Simulation summary

BaMo2O5 (C2/m) by r²SCAN → average volume per atom 12.7 A^3/atom
CuMnO2 (P-1), under uniaxial strain of +1% in the [100] direction by PBEsol → maximum atom-resolved spin moment 3.481 μ_B, E_strain 0.568 meV atom⁻¹, stress along the uniaxial loading direction (positive for tension) 1.823 GPa; vs measured: unstrained CuMnO2 (triclinic, magnetically ordered, P-1): ordered moment 3.05 μB (powder, for Mn, earlier neutron diffraction)
Al3BAs3Sb (Amm2) by MACE-MPA-0 (machine-learned potential) → VRH shear modulus G 32.65 GPa, isotropic Young's modulus in the Voigt–Reuss–Hill (VRH) scheme 85.75 GPa, Hill-averaged Poisson ratio 0.313, Vickers hardness (empirical model) 4.930 GPa, speed of sound (longitudinal, polycrystalline) 5.414 km/s, polycrystalline transverse sound velocity 2.823 km/s
K2CeF6 (P-62m) by PBEsol → K0 47 GPa
CsK2MnS4 (I-42m) by PBEsol (remark: doubtful) → conduction-band effective mass 1.51 mₑ
Sc3CoGa3Ge2 (P-62m), under uniaxial strain of -1.5% in the [1-100] direction by HSE12s → density of states within about 0.2 eV of the Fermi energy 0.204 states/eV per atom, E_strain 2.071 meV atom⁻¹, stress along the uniaxial loading direction (positive for tension) -2.624 GPa
Ti4NiRh (P4/mmm), -3% biaxial strain parallel to (001), zero out-of-plane strain by r²SCAN-L → calculated bandgap energy 0.00 eV
Co3Pt2 (P-3m1), under biaxial strain of +0.75% in the (0001) plane by AM05 → calculated bandgap energy 0.00 eV
Y5NiSe4 (I4/m), under biaxial strain of +1.6% in the (001) plane by LDA → density of states within about 0.2 eV of the Fermi energy 0.744 states/eV per atom
calcium titanium trioxide (Amm2) by WC → calculated lowest direct band-gap energy E_dir 2.851 eV; vs measured: CaTiO3 (orthorhombic perovskite, Pnma): smallest direct gap 3.5 eV (Gamma-Gamma, approximate)
Rb2Mn3O4 (C2/c) by PBE+U → net spin moment 0.00 μ_B/atom
Fe8Al3 (R-3m), magnetic ordering: ferromagnetic by MS2 → net spin moment 1.59 μ_B/atom
PdAg2CuSn2 (Immm) by SevenNet-l3i5 (machine-learned potential) → average volume per atom 19.3 A^3/atom
Pb5SnS3Te3 (P3m1), -1.2% uniaxial strain along [0001] by r²SCAN → conduction-band effective mass 0.28 mₑ
Mg4Sn3 (Immm) by HISS → average volume per atom 23.3 A^3/atom
Na3Mn2BiO6 (C2/m), pressurized to 15 GPa by r²SCAN+rVV10 → net spin moment 0.00 μ_B/atom
Be2HgZn2Te5 (I-4m2) by PBEsol → directionally averaged hole effective mass (harmonic mean) 0.226 mₑ, VRH shear modulus G 25.32 GPa, isotropic Young's modulus in the Voigt–Reuss–Hill (VRH) scheme 65.41 GPa, single-crystal elastic constant C11 90.27 GPa, single-crystal elastic constant C12 23.91 GPa
TiVMoGa4 (I-4m2) by LDA+SOC → density of states within about 0.2 eV of the Fermi energy 0.634 states/eV per atom
Hf2VS6 (R-3), at 1 GPa by rMGGAC → spin polarization ratio near the Fermi energy 89.00 %, maximum atom-resolved spin moment 1.269 μ_B
Sc6GaSi (P-6m2) by PBEsol → average volume per atom 19.7 A^3/atom
W2Sn3S2Se8 (P3m1) by rev-vdW-DF2 → average volume per atom 23.3 A^3/atom
NiCu4Al2 (R-3m) by SevenNet-0 (machine-learned potential) → minimum optical phonon frequency ω_min at the Γ point (imaginary modes negative) 54.34 1/cm
FeCo2Pb (Fm-3m) by r²SCAN → ρ 11.28 g/cm³, average nearest-neighbor distance ⟨dNN⟩ 2.631 Å, cell length a 6.075 Å, mean distance d_avg of the 8 nearest atoms from the Pb site 2.631 Å
SnSc6Te10 (R-3m), under biaxial strain of -1.5% in the (0001) plane by HSE06+D3 → strain along the (0001) plane normal 0.858 %